TlBi3O4Cl2 (space group P4/mmm, No. 123) by HSEsol => volume 19.0 Å³/atom
Mg7In5 (space group P4/mmm) by r²SCAN => volume 22.6 Å³/atom
cubic cadmium monosulfide (space group F-43m, No. 216) by HSE06 => volume 25.5 Å³/atom [experiment: volume = 24.81 Å³/atom (diffraction)]
BiSb3 (space group R-3m, No. 166) by r2SCAN+rVV10 => volume 31.9 Å³/atom
Ga4GeSb2Te (space group I-42m) by r²SCAN => volume 27.7 Å³/atom
nickel(II) selenate (NiSeO4) (space group Cmcm, No. 63) by r2SCAN+U => volume 11.7 Å³/atom [experiment: volume = 11.58 Å³/atom (diffraction)]
In2AsSe (space group P4/mmm, No. 123) by r²SCAN => volume 23.7 Å³/atom
Sb4Te3 (space group R-3m, No. 166) by r2SCAN+D4 => volume 32.4 Å³/atom
strontium zirconium trioxide (SrZrO3) (space group R3m, No. 160) by r2SCAN+rVV10 => volume 14.2 Å³/atom [experiment: SrZrO3 (Pnma): volume = 13.79 Å³/atom (diffraction)]
TbTi4N6 (space group C2/m) by r²SCAN => volume 11.4 Å³/atom
Li16Mn7ZrTe8O48 (space group R3, No. 146) by r2SCAN+U => volume 9.6 Å³/atom
LaZn3In (space group Cmme, No. 67) by r2SCAN+rVV10 => volume 20.7 Å³/atom